formula & symmetry & system & measured & functional & remark & result \\
\hline
trigonal tantalum niobium nitride TaNb2N3 & P-3m1 & at 2.5 gigapascals & - & DFT (PBE) & - & average DOS within approximately ±0.2 eV of the Fermi level 0.452 states/eV per atom \\
trigonal intermetallic WMoAl10 & P312 & uniaxial [1-100] strain of +0.5% & - & EAM (force field) & - & volume 17.0 Å3/atom \\
Ta2NbGe6 & C222 & - & - & revPBE & doubtful: it includes the strain energy of another functional's geometry & ΔHf -0.23 eV atom⁻¹ \\
rhombohedral cesium lutetium sulfide CsLuS2 & R-3m & - & - & DFT (PBE) & - & electron effective mass 0.46 m₀ \\
Ta2O5 & Pmmn & +1.2% biaxial strain in the (001) plane & - & DFT (PBEsol) & - & total energy per atom referenced to zero strain 6.587 meV atom⁻¹; ⟨σ∥⟩ (tension positive) 6.614 GPa \\
monoclinic zinc hafnium tin nitride Zn2HfSnN4 & Pc & uniaxial [010] strain of -0.75% & - & DFT (PBE) & - & volume 13.8 Å3/atom \\
trigonal CdZnSSe & P3m1 & uniaxial [0001] strain of -1.6% & - & DFT-LDA & without LO-TO splitting & top zone-centre optical mode 290 cm⁻¹ \\
cubic lead selenide PbSe & Pm-3m & - & PbSe (Fm-3m): volume 28.67 Å³/atom (298 K, diffraction) & rVV10 & - & volume 27.2 Å3/atom \\
rhombohedral In2SeS & R3m & - & - & PBE+D3(BJ) & - & volume 27.8 Å3/atom \\
ZnFeO2 & P4/mmm & - & - & r2SCAN meta-GGA & - & magnetization M 1.01 Bohr magnetons per atom \\
monoclinic lanthanum tantalum oxide LaTaO4 & P21/c & - & LaTaO4 (Cmc21): volume 13.70 Å³/atom (diffraction) & r2SCAN meta-GGA & - & volume 14.1 Å3/atom \\
IrMoO4 & Cmmm & - & - & DFT-LDA & not the ground state; doubtful: it includes the strain energy of another functional's geometry & ΔHf -1.67 eV atom⁻¹ \\
trigonal potassium europium gold arsenide KEuAu2As2 & P-3m1 & - & - & PET-OMat-S (machine-learned potential) & - & ΔHf -0.69 eV atom⁻¹ \\
orthorhombic InGaNAs & Pmm2 & - & - & PET-OMat-S (machine-learned potential) & without LO-TO splitting & top zone-centre optical mode 424 cm⁻¹ \\
monoclinic hafnium titanium oxide HfTi3O8 & Cm & sheared by +2.25% between the [100] and [010] axes & - & DFT (PBEsol) & - & total energy per atom referenced to zero strain 0.700 meV atom⁻¹; shear stress τ 0.800 GPa \\
GeTiO4 & P-3m1 & P-3m1 order with 62% unlike pairs & - & SevenNet-0 (machine-learned potential) & - & ΔHf -2.33 eV atom⁻¹ \\
monoclinic chromium ruthenium arsenide Cr3RuAs4 & P2/m & - & - & revPBE & - & calculated band gap 0.00 eV \\
LiBiSn2O6 & P4/mmm & - & - & r2SCAN meta-GGA & doubtful & hole conductivity effective mass (directional harmonic mean) 1.585 m₀ \\
cubic intermetallic ZrCuHg2 & F-43m & (001) plane strained biaxially by +1% & - & PET-MAD-S 1.6 (machine-learned potential) & - & total energy per atom referenced to zero strain 0.666 meV atom⁻¹; ⟨σ∥⟩ (tension positive) 0.543 GPa \\
monoclinic Y2TaAsO8 & Cm & (100) biaxial strain, ε∥ = -3%, ε⊥ = 0 & - & HSE06 hybrid DFT & - & calculated band gap 4.67 eV \\
zincblende AlP & - & (001) plane strained biaxially by +0.75% & unstrained AlP (F-43m): electronic permittivity 7.54; unstrained AlP (zincblende, F-43m): refractive index 3 (298 K) & DFT (PBE) & - & min. optical phonon freq. at Γ (imag. as negative) 423.2 cm⁻¹; orientationally averaged electronic relative permittivity εr,∞ 8.137; directionally averaged long-wavelength refractive index 2.853; optical birefringence (extraordinary minus ordinary) -0.014 \\
cubic HfOS & P213 & - & - & DFT (PBE) & - & GH 57.76 GPa; Young's modulus (Voigt–Reuss–Hill average) 152.0 GPa; stiffness matrix element C11 214.6 GPa; stiffness matrix element C12 99.37 GPa; stiffness matrix element C44 57.86 GPa \\
scheelite-type AgTcO4 & - & +3% axial strain along [001] at fixed cross-section & - & r2SCAN meta-GGA & - & avg. NN distance rNN 1.866 Å; minimum first-shell distance around Ag 2.566 Å; maximum distance from Ag to its first-shell neighbors 2.576 Å \\
orthorhombic In8SeSTe6 & Cmm2 & - & - & DFT (PBE) & - & lattice parameter a 7.133 Å; b 12.08 Å; cell parameter along the c axis 12.10 Å; theoretical density 5.717 g/cm^3; avg. NN distance rNN 2.931 Å; minimum first-shell distance around In 2.521 Å \\